- ordered Al₀.₂₅Ga₀.₇₅N in No. 187: PBE+D3(BJ) volume 15.3 Å^3/atom
- BiHgO₂ in No. 194: SevenNet-l3i5 (machine-learned potential) volume 20.3 Å^3/atom
- CuGeIn₂O₆ in No. 187, +1.2% biaxial strain in the (0001) plane: r2SCAN volume 11.8 Å^3/atom
- wurtzite AsGa, at 2 GPa: PBEsol volume 22.1 Å^3/atom; vs measured: AsGa (F-43m) at ambient pressure: volume = 22.59 Å³/atom (diffraction)
- TaGe in F-43m: r2SCAN volume 24.6 Å^3/atom
- Cr3Si-type Mo₃Pt, -1.6% uniaxial strain along [111]: MACE-MPA-0 (machine-learned potential) volume 15.7 Å^3/atom; vs measured: unstrained Mo3Pt (Pm-3n): volume = 15.50 Å³/atom (diffraction)
- CaMnPb₂ in No. 139: PET-OMat-S (machine-learned potential) (remark: not the ground state) volume 27.3 Å^3/atom
- AlF₄Tl in No. 123, +3% uniaxial strain along [001]: RPBE volume 15.9 Å^3/atom; vs measured: unstrained AlF4Tl (P4/mmm): volume = 14.23 Å³/atom (diffraction)
- fcc Rh: PBE volume 14.1 Å^3/atom; vs measured: volume = 13.75 Å³/atom (diffraction)
- NbPtSe₄ in No. 10: PBE+D3(BJ) volume 21.3 Å^3/atom
- BiS₄V in No. 187: PBE+D3(BJ) volume 20.1 Å^3/atom
- marcasite-type RuAs2 in Pnnm: PBE volume 17.2 Å^3/atom; vs measured: volume = 16.61 Å³/atom (diffraction)